Calculated properties

At the HSE06@PBE level, Hf3SiO8 in P-4m2 shows a calculated smallest valence-to-conduction band gap at the same k-point of 3.465 eV.
At the PBE+D3(BJ) level, hexagonal Mo3WS8 in #187 shows an electron effective mass of 0.59 m_e.
According to DFT (LDA), IrCo5 in Amm2 (at 6 GPa) has a calculated band gap of 0.00 eV.
At the PBE+D3(BJ) level, TaW2MoSe8 in Pmm2 (+2% biaxial strain in the (010) plane) shows a volume per atom of 20.8 Å³/atom.
According to DFT-PBEsol, trigonal InAl3N4 in #156 (under 8 GPa) has a hole eff. mass (directional harmonic avg.) of 0.735 m_e.
At the DFT (LDA) level, ZrSi2O6 in C222 (remark: doubtful) shows a hole eff. mass (directional harmonic avg.) of 1.824 m_e.
According to optB88-vdW, NaCl-type cuprous bromide has a single-crystal elastic constant C44 of 9.89 GPa, a Poisson's ratio (Voigt–Reuss–Hill average) of 0.384, a polycrystalline longitudinal sound velocity of 3.330 km/s, a transverse elastic wave velocity in the polycrystal of 1.444 km/s and a θD from the mean sound velocity of 178.5 K. In experiments on CuBr (F-43m), the longitudinal speed of sound is 3.33 km/s (single crystal, low temperature, resonant Brillouin scattering) and the Debye temperature is 163 K (from elastic constants, from the elastic constants measured by Hanson et al.).
According to DFT-PBEsol, monoclinic TaV3Si3Ge in #6 (remark: doubtful: the cells may differ in a second way, such as a distortion that only some of them made, so their differences needn't come from the stated change) has an E_form of -0.33 eV per atom.
According to WC, rhombohedral Cs2HfBr3I3 in #160 (remark: doubtful) has an electron effective mass of 1.34 m_e.
According to PBE+D3(BJ), Re4S5Se3 in P3m1 has a N(E) within ~0.4 eV of EF of 0.741 states/eV per atom.
According to PBE+D3(BJ), SnPtS4 in P3m1 has a single-crystal elastic constant C33 of 32.48 GPa, a single-crystal elastic constant C44 of 12.50 GPa and a Poisson's ratio (Voigt–Reuss–Hill average) of 0.245.
At the RPBE level, luzonite-type InGa3As4 (remark: doubtful) shows a Hill shear modulus of 27.77 GPa, a Hill-averaged Young's modulus of 70.59 GPa, a single-crystal elastic constant C11 of 78.58 GPa, a single-crystal elastic constant C12 of 37.86 GPa, a single-crystal elastic constant C44 of 34.18 GPa and a Poisson's ratio (Voigt–Reuss–Hill average) of 0.271.
At the DFT-PBEsol level, cubic AlCo in #221 (in the SiCo lattice) shows a largest atomic spin magnetic moment of 0.000 μ_B, a Poisson's ratio (Voigt–Reuss–Hill average) of 0.251, a polycrystalline longitudinal sound velocity of 8.338 km/s, a transverse elastic wave velocity in the polycrystal of 4.809 km/s and a θD from the mean sound velocity of 727.6 K. As measured, unstrained AlCo (Pm-3m) has a Debye temperature of 630 K (calorimetric, adiabatic low-temperature calorimetry).
According to DFT-r2SCAN, Rb2TaNbO6 in Pmm2 (at 10 GPa) has a unit-cell parameter a of 3.973 Å, a cell length b of 5.638 Å, a cell length c of 5.642 Å, a ρ of 7.106 g/cm^3, a ⟨dNN⟩ of 2.112 Å and a minimum distance from Nb to its nearest neighbors of 1.927 Å.
According to DFT-PBE, monoclinic MgLa2TiO6 in #14 has a minimum distance from O to its nearest neighbors of 1.973 Å and a first-shell O bond distance (max.) of 2.105 Å.
According to HSE06@PBE, a two-dimensional crystal of BiSb3Se6 has a calculated band gap of 1.03 eV.